{"formula": "Ir2RhSe8", "sg": "P-1", "xc": "vdW-DF2", "average volume per atom [A^3/atom]": 23.4}
{"formula": "NbMo", "sg": "Pm-3m", "case": "-1% uniaxial strain along [110]", "xc": "PET-OMAD-S (machine-learned potential)", "average volume per atom [A^3/atom]": 16.3}
{"formula": "cubic ordered Mg0.25Hg0.75S", "sg": "#215", "xc": "LDA", "average volume per atom [A^3/atom]": 24.1}
{"formula": "rhombohedral TiNb2Ru4Al", "sg": "#166", "case": "biaxially strained by +2% in the (0001) plane", "xc": "r2SCAN", "average volume per atom [A^3/atom]": 15.2}
{"formula": "triclinic C3H5N9", "sg": "#2", "measured": "volume 9.92 Å³/atom (150 K, diffraction)", "xc": "HSE06+D3", "average volume per atom [A^3/atom]": 9.8}
{"formula": "orthorhombic Ta2Se5", "sg": "#59", "xc": "rVV10", "average volume per atom [A^3/atom]": 32.5}
{"formula": "Ni2Cu2Al3", "sg": "I4mm", "xc": "r2SCAN+rVV10", "average volume per atom [A^3/atom]": 12.0}
{"formula": "tetragonal ordered SrCd1.5Zn0.5Ga2", "sg": "#115", "xc": "r2SCAN", "average volume per atom [A^3/atom]": 22.9}
{"formula": "orthorhombic ytterbium(II) bromide", "sg": "#58", "measured": "volume 33.46 Å³/atom (diffraction)", "xc": "HSE06", "remark": "doubtful: two programs disagree under PBEsol", "average volume per atom [A^3/atom]": 32.6}
{"formula": "orthorhombic Ti2Ni7", "sg": "#69", "xc": "PBEsol", "average volume per atom [A^3/atom]": 11.5}
{"formula": "Hf3Ti3CoSeS", "sg": "P-6", "xc": "HISS+SOC", "average volume per atom [A^3/atom]": 16.1}
{"formula": "Pt5Ni4Co", "sg": "P4/mmm", "xc": "PET-OMat-S (machine-learned potential)", "average volume per atom [A^3/atom]": 13.3}
{"formula": "cubic Fe6PtNi", "sg": "#225", "case": "biaxially strained by +0.75% in the (110) plane", "xc": "PBEsol", "average volume per atom [A^3/atom]": 11.8}
{"formula": "monoclinic ordered Cu2ZrTe2.5S0.5", "sg": "#8", "case": "biaxially strained by +4.5% in the (001) plane", "xc": "PBEsol", "average volume per atom [A^3/atom]": 24.6}
{"formula": "3R-molybdenum diselenide", "case": "ε_[0001] = -1%, uniaxial", "xc": "PET-OMat-S+D3(BJ) (machine-learned potential)", "average volume per atom [A^3/atom]": 19.5}
{"formula": "cubic NbGaF3", "sg": "#221", "xc": "r2SCAN", "average volume per atom [A^3/atom]": 15.2}
{"formula": "Mo3Co4Sn2", "sg": "P-3m1", "xc": "PET-OMat-S (machine-learned potential)", "average volume per atom [A^3/atom]": 14.5}
{"formula": "tetragonal La4Cu4O4SSe3", "sg": "#99", "case": "ε_[110] = +0.8%, uniaxial", "xc": "r2SCAN", "average volume per atom [A^3/atom]": 17.9}
{"formula": "orthorhombic triiron boride", "sg": "#62", "case": "ε_[001] = +1%, uniaxial", "xc": "MACE-MPA-0 (machine-learned potential)", "average volume per atom [A^3/atom]": 9.8}
{"formula": "orthorhombic gallium niobate", "sg": "#65", "measured": "GaNbO4 (C2): volume 12.59 Å³/atom (diffraction)", "xc": "PBEsol", "average volume per atom [A^3/atom]": 10.9}
{"formula": "trigonal ordered GaSb0.5P1.5", "sg": "#156", "xc": "PBEsol", "average volume per atom [A^3/atom]": 22.6}
{"formula": "bcc tin", "sg": "#229", "measured": "Sn (I41/amd): volume 27.05 Å³/atom (diffraction)", "xc": "SCAN", "average volume per atom [A^3/atom]": 26.6}
{"formula": "cubic RbYbBr3", "sg": "#221", "xc": "HSE06", "average volume per atom [A^3/atom]": 36.3}
{"formula": "cubic Ir2HgGa", "sg": "#225", "xc": "r2SCAN", "average volume per atom [A^3/atom]": 15.6}